crystal; symmetry; system; theory; remark; result; experiment
CoNiIn2; P4/mmm; -; DFT-PBEsol; without LO-TO splitting; highest optical phonon frequency at Γ 197 cm^-1; -
PoAlGaSe4; I-4; -; DFT-r2SCAN; without LO-TO splitting; highest optical phonon frequency at Γ 384 cm^-1; -
Mo5W2Nb; I4/mmm; -; DFT-r2SCAN; -; density of states within about 0.2 eV of the Fermi energy 0.508 states/eV per atom; -
Y2Ba2AsP; Imma; -; DFT-PBEsol; -; lowest optical-branch frequency at the BZ center (negative for an imaginary mode) -48.93 cm^-1; -
Mg2Ge2P3Sb; C2; -; DFT (LDA); -; electron effective mass m* 0.16 mₑ; -
ordered Zn0.25Hg0.75S; I-42m; -; MACE-MPA-0 (machine-learned potential); without LO-TO splitting; highest optical phonon frequency at Γ 269 cm^-1; -
Si3Ge3N8; R-3m; -; DFT-PBEsol; -; formation enthalpy -0.55 eV/atom; -
GaMnInF6; P312; (0001) biaxial strain, ε = -3%; DFT-r2SCAN; -; lowest optical-branch frequency at the BZ center (negative for an imaginary mode) 47.21 cm^-1; -
CaC6; R-3m; -; DFT-PBEsol; -; theoretical energy gap 0.00 eV; band gap 0 eV (a metal, no gap)
Sc2Sr2O5; C2/m; -; DFT (LDA); -; theoretical minimum direct band gap 3.677 eV; -
TiLa2CaO6; R3; in the unit cell of CaLa2HfO6; DFT-PBEsol; without LO-TO splitting; highest optical phonon frequency at Γ 610 cm^-1; -
NbTaCN; P-3m1; -; DFT-r2SCAN; -; formation enthalpy -0.70 eV/atom; -
ordered Ga0.25In0.75As; P-3m1; -; DFT-r2SCAN; -; volume per atom 22.2 Å³ per atom; -
Heusler Co2MnSb; Fm-3m; -; SevenNet-l3i5 (machine-learned potential); -; lowest optical-branch frequency at the BZ center (negative for an imaginary mode) 110.1 cm^-1; -
CoFe2Ge; P4/mmm; (100) biaxial strain, ε = +0.5%; DFT-PBEsol; -; lowest optical-branch frequency at the BZ center (negative for an imaginary mode) 152.9 cm^-1; -
AgCNS; Cm; -; HSE03; -; volume per atom 23.7 Å³ per atom; AgCNS (C2/c): volume 17.71 Å³/atom (diffraction)